Formula	Space group	Case	experiment	Theory	Heat of formation [eV atom⁻¹]
cubic Sr2NiMoO6	-	-	Sr2NiMoO6 (I4/m): formation enthalpy -2418 kJ/mol (powder, 298.15 K, drop solution calorimetry)	r2SCAN+U	-2.49
Rb2ThI6	Fm-3m	-	-	r2SCAN+rVV10	-1.55
Rb2VCl4	I4/mmm	-	-	r2SCAN+U	-1.99
A15 Cr3Ge	-	-	-	PBE	-0.11
CrTiTaO6	P42nm	-	-	PBE	-2.66
PdPS	C2/c	-	-	PBE	-0.46
Mn5Ge3B	P63/mcm	-	-	r²SCAN	-0.18
YFe2Br	P-3m1	-	-	r2SCAN+rVV10	-0.66
ilmenite-type LiNbO3	R-3	-	LiNbO3 (R3c): formation enthalpy -1338 kJ/mol, or -2.774 eV/atom	PBE	-2.55
Na5V3O8	P1	-	-	r2SCAN+rVV10	-2.32
PaO2Cl	Cmcm	spin-paired calculation	-	r2SCAN+rVV10	-3.41
Ni3SnP6	C2/c	-	-	r²SCAN	-0.32
RbK3Cl4	Pm-3m	-	-	r2SCAN+rVV10	-2.28
CrNi8Ga	P4/m	-	-	r2SCAN+rVV10	-0.07
Na2CaCu3O6	P-1	-	-	r²SCAN	-1.42
C14 ErMg2	-	-	-	PBE	-0.06
NiCoO2	P4/mmm	-	-	r²SCAN	-1.11
K2PtCl5	P4/mmm	-	-	HSEsol	-1.39
LuAlSe3	Cmc21	-	-	r2SCAN+rVV10	-1.53
MgMn4Te5	I-4	-	-	r2SCAN+rVV10	-0.63
KCuThSe3	P21/m	-	-	r²SCAN	-1.51
double perovskite Sr2CrMoO6	Fm-3m	-	-	r²SCAN	-2.77
CaPd2As2	I4/mmm	-	-	r²SCAN	-0.80
BaCdZn	Imm2	-	-	r²SCAN	-0.28
Hf5CuGe3	P63/mcm	-	-	r²SCAN	-0.60
Sr3Co2O5(OH)2	P-1	-	-	r2SCAN+rVV10	-2.08
Cs2S3	Cmc21	-	-	PBE	-0.83
GdPb8Ge	Cmcm	-	-	r²SCAN	-0.15
Rb2PoF6	I4/m	-	-	PBE0	-2.56
Cu2TiI2Cl3	Cmcm	-	-	r2SCAN+rVV10	-1.06
Ra2CoPoO6	Fm-3m	-	-	r2SCAN+U	-1.92
LiMgFeO3	Imm2	-	-	r2SCAN+U	-2.31